With G₀W₀@r2SCAN, we obtain for vacancy-ordered double perovskite Rb2SnBr6 [Fm-3m] a calculated difference between the direct and fundamental G0W0 band gaps without excitonic effects of 0.00 eV. With r2SCAN meta-GGA, we obtain for HfCo$_{8}$ [I4/mmm, No. 139] a calculated energy band gap of 0.00 eV. With DFT (PBE), we obtain for Y$_{5}$Sc$_{2}$B$_{13}$ [Pm, No. 6] a volumetric mass density of 4.60 g/cm3, an energy relative to the most stable decomposition products of 90 meV atom⁻¹, a cohesive energy of the solid of 6.07 eV/atom and a DOS(E$_{F}$) of 0.41 per eV per atom. With DFT (PBE), we obtain for TaOs [Pnma, No. 62] a magnetization M of 0.00 μ_B/atom. With DFT (PBE), we obtain for arsenic (As) [I4/mmm, No. 139] an average volume per atom of 20.9 Å^3/atom. When As (R-3m) is measured, the volume is 21.30 Å³/atom (4 K, diffraction). With r2SCAN meta-GGA, we obtain for Fe$_{6}$AlSi [P4/mmm, No. 123] a max. atomic moment of 2.64 μ_B and a J$_{s}$ of 1.44 T. Experiment gives Fe3Al0.5Si0.5 (alloy, Fm-3m) a saturation moment per atom of 1.18 μB (spontaneous magnetisation at 300 K, vibrating sample magnetometer). Calculations on SrSnN$_{2}$ [I-42d, No. 122] with r2SCAN meta-GGA yield an average volume per atom of 17.0 Å^3/atom. With r2SCAN+D4, we obtain for SbCH$_{3}$Cl$_{2}$ [P2$_{1}$/m, No. 11] an E$_{form}$ of -0.49 eV/atom.